First-principles data

With DFT (r2SCAN), we obtain for Ca₇Mg (#229) a V/N of 40.0 A^3/atom.
Calculations on LiCdGa₃Sb₄ (#23) with r2SCAN+rVV10 yield a magnetization M of 0.00 μB/atom.
Calculations on SnBiAsTe (#156) with r2SCAN+rVV10 yield a magnetization M of 0.00 μB/atom.
With PBE against the same structure, we obtain for ScPtSi (P-62m) (compare: structure) a ΔE_PBE relative to the trial's reported lower-energy structure of 43 meV atom⁻¹.
With DFT-PBE, we obtain for Ta₄Ir₇Si₆ (#229) (nonmagnetic calculation) a theoretical band gap E_g of 0.00 eV.
Calculations on NaCaN (#216) with a learned potential, on a structure that the potential relaxed and DFT didn't yield a mean atomic volume of the structure optimised with a machine-learned potential and not with DFT of 16.35 A^3/atom, an E_f (MLIP energy and geometry, not DFT-relaxed) of -0.376 eV/atom and a MLIP energy above competing phases (MLIP-relaxed structure, no DFT relaxation) of 101 meV atom⁻¹.
With DFT (r2SCAN), we obtain for RuVO₄ (#8) (nonmagnetic calculation) a theoretical band gap E_g of 0.00 eV.
Calculations on manganese tetrafluoride (MnF₄) (#43) with hybrid DFT (HSE06) yield a theoretical minimum direct band gap of 4.02 eV.
Calculations on Ca₂MnTiO₆ (#14) with r2SCAN+U yield a density of 4.32 g/cm³ and an energy above the convex hull of competing phases of -7 meV atom⁻¹.
Experiment gives NaMgF3 (Pnma) a volume of 11.18 Å³/atom (293 K, diffraction). Calculations on CaIrO3-type sodium magnesium fluoride with r2SCAN+rVV10 yield a V/N of 10.7 A^3/atom.
Calculations on Tl3GaF6 (R-3) with DFT-PBE yield a V/N of 19.2 A^3/atom.
Calculations on BiMgO2Br (P4mm) with hybrid DFT (HSE06) yield a theoretical minimum direct band gap of 4.36 eV.